Computed values

We ran HSE06 hybrid DFT on Pt6In (R-3) and found that its cell volume per atom is 15.9 Å³/atom.
We ran HSE06 hybrid DFT on La₄PdO₇ (No. 12) ([001] axis strained uniaxially by +1%) and found that its cell volume per atom is 15.4 Å³/atom. In experiments on unstrained La4PdO7 (C2/m), the volume is 15.51 Å³/atom (diffraction).
When C₄H₁₀S (No. 1) is calculated with HSE06+D3(BJ), the cell volume per atom is 9.3 Å³/atom.
When Sr₂ZnAg₄Ga₃ (No. 115) is calculated with PET-OMAD-S (machine-learned potential), the cell volume per atom is 21.1 Å³/atom.